Crystal, Space group, experiment, Theory, V/N [Å3/atom]
Cs2Sn2Te5, C2/c, -, r2SCAN+rVV10, 44.8
Ag3SbSe4, Pmn21, -, hybrid DFT (HSE06), 28.0
AgMgF5, Imma, -, DFT (r2SCAN), 15.7
KTa2RuSe3, P2_1/m, -, vdW-DF3-opt2, 22.9
Cu2HgSnSe4, P-4m2, Cu2HgSnSe4 (I-42m): volume = 24.25 Å³/atom (diffraction), r2SCAN+rVV10, 24.6
CsFeO2, I-42d, -, r2SCAN+U, 18.5
ordered Ga0.2Al0.8P, Cm, -, hybrid DFT (HSE06), 20.5
Lu3HfCu4Sn4, P-43m, -, DFT (r2SCAN), 20.7
α-MnTe, -, volume = 25.25 Å³/atom (diffraction), DFT (r2SCAN), 24.5
tetragonal BaMoO4, -, "volume = 16.67 Å³/atom (298 K, diffraction)", r2SCAN+U, 16.8
WMnB2, Amm2, -, DFT (r2SCAN), 9.6
CuAg2Zn3, P-62m, -, DFT (r2SCAN), 14.6
NiCu11Al8, R-3m, -, DFT (r2SCAN), 12.5
CdPb, I4_1md, -, DFT (r2SCAN), 28.3
Sr3ZnSi2O8, C2/c, -, DFT (r2SCAN), 12.8
LuScSbTe, Pmma, -, DFT (r2SCAN), 27.1
K3Pb5ThF17, P1, -, DFT (r2SCAN), 16.4
Ba3BN3, Cmcm, -, DFT (r2SCAN), 21.0
SrAlGeO3(BO3), P-3, -, DFT (r2SCAN), 11.5
NiMoN2, P6_3/mmc, -, DFT (r2SCAN), 9.4
BiScSe3, P21/m, -, r2SCAN+rVV10, 27.4
rock-salt ZnO, Fm-3m, "ZnO (P63mc): volume = 11.90 Å³/atom (293 K, diffraction)", DFT (r2SCAN), 9.7
MnCo2Al3, P4/mmm, -, DFT (r2SCAN), 12.0
GaMo4Se4S4, F-43m, -, DFT (r2SCAN), 19.9